Computed values

TaRbB₆O₁₂ (#146)
functional: r2SCAN+rVV10
crystal density: 3.46 g/cm3
decomposition energy (negative if stable): 61 meV per atom
E_coh: 6.73 eV/atom

Al₃ZnTi₂ (#65)
functional: r2SCAN meta-GGA
crystal density: 4.33 g/cm3
decomposition energy (negative if stable): 0 meV per atom
E_coh: 4.03 eV/atom
DOS at EF: 0.48 per eV per atom

Cu₂ZrP₂ (#164)
functional: r2SCAN meta-GGA
crystal density: 6.04 g/cm3
decomposition energy (negative if stable): -79 meV per atom
E_coh: 4.83 eV/atom
DOS at EF: 0.11 per eV per atom

RuMoP₂ (#194)
functional: DFT-LDA
TD-DFT optical penetration depth δp at λ = 30.4 nm: 15.3 nm
TD-DFT optical penetration depth δp at λ = 58.4 nm: 7.6 nm
R(30.4 nm) from TDDFT: 0.81 %
R(58.4 nm) from TDDFT: 35.5 %

Ti2TaMo2S2 (I4/mmm)
functional: r2SCAN meta-GGA
ΔEf: -0.89 eV/atom

GeBrCl (#7)
functional: optB86b-vdW
calculated band gap: 2.26 eV

GaBrF (#14)
functional: r2SCAN+rVV10
crystal density: 3.89 g/cm3
decomposition energy (negative if stable): 49 meV per atom
E_coh: 3.48 eV/atom

KSrF3 (R3c)
functional: r2SCAN meta-GGA
hydrostatic piezoelectric charge coefficient: 0.2 pC/N
lowest eigenvalue of the piezoelectric strain tensor d_3jk (field along polar axis 3): -3.1 pC/N
highest piezoelectric charge constant in shear: 6.8 pC/N
maximum thickness-shear electromechanical coupling coefficient k²: 1.2 %

Ta5Ga3 (I4/mcm)
functional: r2SCAN meta-GGA
ΔEf: -0.33 eV/atom
experiment: formation enthalpy -226.4 kJ/mol (powder, direct synthesis calorimetry at 1373 K)

TaCu₂NaSe₄ (#111)
functional: r2SCAN meta-GGA
clamped-ion dielectric permittivity ε(∞): 4.98

SnHfS₃ (#62), gap: G0W0, wavelength: 589, thickness: 500
functional: r2SCAN with independent particles and G0W0's gap, at 589 nm
n at 589 nm (for ħω < direct Eg): 2.91
optical birefringence at λ = 589 nm (provided ħω is below the direct bandgap): 0.142

RbTlSb2Te4 (P2/m)
functional: r2SCAN, of the electrons alone
optical anisotropy Δn: 0.754
refraction index: 4.131

ThLi₂N₂ (#164)
functional: r2SCAN meta-GGA
V/N: 13.0 Å3/atom
experiment: ThLi2N2 (P-3): volume 13.11 Å³/atom (diffraction)

GaZnPS (#31)
functional: a calculation of effective masses (r2SCAN on HSE06's structure, without spin-orbit coupling)
minimum eigenvalue of the hole effective-mass tensor: 0.16 m₀
vertical energy spacing from the valence band edge to the next band below: 0.18 eV
smallest vertical gap to the next band up among states near the conduction band edge: 0.18 eV
minimum splitting between the top two valence bands near the VBM: 0.12 eV
average effective mass of the heavier carrier (r2SCAN): 0.39 m₀

PdRh₃Ba₂H (#160)
functional: r2SCAN meta-GGA
ΔEf: -0.33 eV/atom

Li3VO4 (Pmn21)
functional: GW (G₀W₀@r2SCAN)
calculated band gap: 7.00 eV
experiment: optical gap 3.87 eV (single crystal, UV-visible transmission edge)

elpasolite cesium lithium lanthanum chloride
functional: DFT (PBEsol)
crystal density: 3.49 g/cm3
experiment: Cs2LiLaCl6 (elpasolite, Fm-3m): density 3.3 g/cm³ (single crystal, Ce-doped)

SnMgTe₂ (#123)
functional: HSE06 with spin-orbit coupling
energy gap Eg from HSE06 with spin-orbit interaction: 0.00 eV
E_inv (HSE06, negative for inverted bands): -0.39 eV

NbMgC₂O₅ (#12)
functional: PBEsol, harmonic
minimum PBEsol ω_opt at Γ (< 0 if imaginary): -8 cm⁻¹
GGA-PBEsol frequency of the top Gamma-point phonon excluding the LO shift: 1832 cm⁻¹
min ωph(q) over cell-doubling q (PBEsol, < 0 if imaginary): -9 cm⁻¹
PBEsol minimum phonon frequency ω_min (negative if imaginary, otherwise set to 0): -9 cm⁻¹
upper edge of the PBEsol phonon spectrum: 1834 cm⁻¹

VKBr₆ (#82)
functional: r2SCAN+rVV10
static dielectric constant κ: 20.3

KNO2 (Cm)
functional: r2SCAN meta-GGA
crystal density: 1.95 g/cm3
decomposition energy (negative if stable): 16 meV per atom
E_coh: 3.81 eV/atom
experiment: density 1.915 g/cm³ (monoclinic)

ordered Hf₀.₅Zr₀.₅Se₃ (#6)
functional: HSE06+D3
V/N: 22.4 Å3/atom

AgKC₂ (#123)
functional: HSE06 hybrid DFT
calculated band gap: 3.32 eV

AuK₂Sb (#63)
functional: derived from G₀W₀@r2SCAN
calculated absolute difference between the G0W0 band gap and 2.3 eV: 0.43 eV

manganous chloride (MnCl₂) (#136)
functional: r2SCAN+rVV10
magnetic moment per atom: 0.00 μB per atom

GdCo2B6 (Immm)
functional: r2SCAN meta-GGA
shear modulus G: 154.4 GPa

NbK₃S₄ (#217)
functional: r2SCAN meta-GGA
calculated Kane energy EP of the lowest direct interband transition: 1.37 eV

In₂PSBr (#156)
functional: r2SCAN+rVV10
hole effective mass in the heaviest direction: 7.18 m₀
vertical energy spacing from the valence band edge to the next band below: 0.00 eV
smallest vertical gap to the next band up among states near the conduction band edge: 1.68 eV
minimum splitting between the top two valence bands near the VBM: 0.00 eV
mean in-plane effective mass of electrons me*: 0.16 m₀

Bi3InS6 (R3m)
functional: r2SCAN+rVV10
V/N: 25.2 Å3/atom

ordered InSe₀.₅S₀.₅ (#166)
functional: r2SCAN meta-GGA
V/N: 23.7 Å3/atom

Bi₄Ba₃KO₁₂ (#25)
functional: r2SCAN meta-GGA
minimum plasma frequency over polarization directions: 3.56 eV
solar absorptance of a flat surface: 54 %
plasmonic figure of merit −ε′/ε″ at 633 nm: 0.00
power reflection coefficient at 633 nm: 2 %
visible light transmittance of a film 10 nm thick: 89 %
reflectivity difference ΔR between polarisations at λ = 633 nm: 0 points

TiGePo (#129)
functional: DFT (PBEsol)
phonon-limited resistivity along the most conductive direction at 300 K: 15.45 uOhm cm
resistivity anisotropy ρ_max/ρ_min: 9.45
phonon-limited electrical resistivity at 77 K from the Ziman formula: 2.86 uOhm cm
temperature coefficient of the phonon-limited resistivity at 300 K: 0.38 % per K
τ_Drude(300 K): 24.7 fs
unscreened plasma energy ħω_p calculated with the PBEsol functional: 3.00 eV